Computed values

compound, symmetry, system, measured, theory, remark, result
Pd2AuCu3, P4/mmm, -, -, HSE06, -, density of electronic states g(E) within roughly 0.2 eV on either side of the Fermi level 0.186 states/eV per atom
Ca2CdZnTe4, I-4, -, -, PET-OMAD-S (machine-learned potential), without LO-TO splitting, highest phonon wavenumber at q = 0 (without LO–TO splitting) 188 cm^-1
GaAl3As3Sb, P3m1, "+2.4% biaxial strain in (0001), no Poisson relaxation", -, r2SCAN, -, strain energy Es 14.06 meV/atom; direction-averaged in-plane stress σip (positive for tension) 3.640 GPa
BeCd3Te4, Pmm2, -, -, HSE06, -, computed band-gap energy 1.91 eV
ZrTiPdIn, P4mm, -, -, HSE06, doubtful: it includes the strain energy of another functional's geometry, formation enthalpy -0.43 eV atom⁻¹
A15 Ta3Au, Pm-3n, "(001) biaxial strain, ε = +0.5%", "unstrained Ta3Au (A15, Pm-3n): band gap = 0 eV (a metal, no gap)", HSE06, -, computed band-gap energy 0.00 eV
NbIr, P2_1/m, -, -, r2SCAN, -, formation enthalpy -0.59 eV atom⁻¹
MoS3, P6_3, -, -, r2SCAN, -, wavenumber of the lowest-lying optical phonon at the Brillouin zone centre (negative if imaginary) 55.84 cm^-1
LiVF6, Fm-3m, -, -, r²SCAN+D3(BJ)-ATM, without LO-TO splitting, highest phonon wavenumber at q = 0 (without LO–TO splitting) 700 cm^-1
SrPdH6, R-3m, -, -, HSE06, -, formation enthalpy -0.30 eV atom⁻¹
ZrNiCuZn, F-43m, -, -, LDA, -, V/N 13.5 A^3/atom
SnPb2O4, P1, -, -, rVV10, -, formation enthalpy -1.32 eV atom⁻¹
Li2CdSnSe4, I-42m, -, "Li2CdSnSe4 (Pna21): volume = 25.80 Å³/atom (293 K, diffraction)", HISS, -, V/N 25.8 A^3/atom
SrCd3O4, Pm-3m, cell parameters taken from SrCa3O4, -, WC, -, density of electronic states g(E) within roughly 0.2 eV on either side of the Fermi level 0.185 states/eV per atom
CaY2Ag2Au, I4mm, -, -, OFR2, -, density of electronic states g(E) within roughly 0.4 eV on either side of the Fermi level 0.653 states/eV per atom
CsSnH, P2_1/m, -, -, TASK, -, hole effective mass (harmonic mean over directions) 1.535 mₑ
RbNaTl2Si2, P4mm, -, -, HSE12s, -, computed band-gap energy 0.00 eV
Cs3BS2O, Pm, -, -, MACE-MPA-0 (machine-learned potential), -, modulus of rigidity (Hill average) 1.94 GPa; polycrystalline Young's modulus (Hill) 5.19 GPa; maximum zone-centre phonon frequency ω_max of the modelled cell 1278 cm^-1; Poisson's ratio (Voigt–Reuss–Hill average) 0.339; longitudinal wave velocity of the polycrystalline aggregate 1.798 km/s; S-wave velocity of the polycrystalline material 0.887 km/s
Pb3CGe2, I-4m2, -, -, PBEsol, -, bulk modulus B0 52 GPa
CsZnSbCl6, P312, -, -, PBEsol, -, V/N 32.7 A^3/atom
Mg3AlGaSe6, R3m, -, -, MACE-MPA-0 (machine-learned potential), -, wavenumber of the lowest-lying optical phonon at the Brillouin zone centre (negative if imaginary) 21.15 cm^-1
Fr2NbSeBr5, I4mm, -, -, PBEsol, -, modulus of rigidity (Hill average) 5.65 GPa; polycrystalline Young's modulus (Hill) 14.52 GPa; single-crystal elastic constant C11 21.45 GPa; single-crystal elastic constant C12 5.18 GPa; single-crystal elastic constant C13 8.07 GPa
Sb4Si3GeS4, I-42m, -, -, rev-vdW-DF2, doubtful: it includes the strain energy of another functional's geometry, formation enthalpy 0.17 eV atom⁻¹
double perovskite K2LiAlH6, -, at 3 GPa, -, LDA, -, static εr 7.7
ScZr2Ga6, P6/mmm, -, -, PET-OMat-S (machine-learned potential), doubtful: it relaxed to a cell whose proportions differ from the given one's by over 8%, bulk modulus B0 91 GPa
MgFeNi2C, P4/mmm, "ε_[100] = -1%, uniaxial", -, PBEsol, -, computed band-gap energy 0.00 eV
ZnO, P3m1, -, -, r2SCAN, -, wavenumber of the lowest-lying optical phonon at the Brillouin zone centre (negative if imaginary) 30.71 cm^-1
chalcopyrite MgSiAs2, -, "(001) biaxial strain, ε = -1.5%", unstrained MgSiAs2 (I-42d): band gap = 1.83 eV, v2-sregTM, -, computed band-gap energy 1.47 eV
Hf4PdCu, P4/mmm, -, -, PBEsol, -, wavenumber of the lowest-lying optical phonon at the Brillouin zone centre (negative if imaginary) 58.35 cm^-1; phonon-induced electrical resistivity parallel to the basal plane at room temperature 21.43 μΩ cm; c-axis ρe-ph at room temperature 40.09 μΩ cm; EPC constant λ 0.373; electron mean free path at room temperature 8.984 nm
MgZnCdBeSe4, I-4, -, -, GLLB-SC, -, electron effective mass 0.19 mₑ
WTiC2, Amm2, -, -, r2SCAN, -, computed band-gap energy 0.00 eV
SrPbSb2O4Cl2, Amm2, -, -, LDA, doubtful, hole effective mass (harmonic mean over directions) 1.276 mₑ